- HgSO4 in Pmn21: revPBE (remark: it relaxed far from the starting structure) volume 18.6 Å³ per atom [measured: volume = 12.59 Å³/atom (diffraction)]
- ferroelectric NbLiO$_{3}$ in R3c, structure from r2SCAN relaxation: r2SCAN with independent particles and HSE06's gap, at 589 nm refractive index 2.23, birefringence 0.106 [measured: refractive index = 2.2 (at 1060 nm, 298 K), size of the birefringence = 0.086 (single crystal, at 633 nm)]
- ZnY$_{2}$BaO$_{5}$ in Pnma: DFT-r2SCAN (remark: of the electrons alone, at long wavelengths) refractive index 2.04, birefringence 0.0205
- B1 SrSe: optB88-vdW TO phonon at Γ 136 cm⁻¹ [measured: zone-centre TO phonon = 141 cm⁻¹]